Simulation summary

WVS2Te2 (P-6m2); DFT-PBE (remark: doubtful: it includes the strain energy of another functional's geometry); E_form -0.50 eV per atom
Li6MgCl8 (Fm-3m); rSCAN (remark: doubtful: it includes the strain energy of another functional's geometry); E_form -2.09 eV per atom
TiGeO4 (Cmmm); DFT-PBE; E_form -2.32 eV per atom
LaAlS3 (I-4m2); DFT-r2SCAN (remark: doubtful: it includes the strain energy of another functional's geometry); E_form -1.75 eV per atom
YAl3Ga2N6 (P3m1); MACE-MPA-0 (machine-learned potential); E_form -0.78 eV per atom
B3N2As (Imm2); revPBE (remark: doubtful: it includes the strain energy of another functional's geometry); E_form -0.11 eV per atom
Si4Ge3C (P-43m); SCAN; E_form 0.22 eV per atom
VNbSe4, two-dimensional (2D) nanosheet; DFT-PBE (remark: doubtful); E_form -0.78 eV per atom
alpha-bismuth monoiodide, initially C2/m, polymorph 2; vdW-DF-cx (remark: doubtful: it includes the strain energy of another functional's geometry); E_form -0.51 eV per atom
MnP-type platinum monogermanide (Pnma); MACE-MPA-0 (machine-learned potential); E_form -0.49 eV per atom [observed: formation enthalpy -91 kJ/mol (by direct synthesis calorimetry)]
Ni2Ga (P6_3/mmc); DFT-PBE; E_form -0.33 eV per atom
GeSi5 (Imm2); MACE-MPA-0 (machine-learned potential); E_form 0.01 eV per atom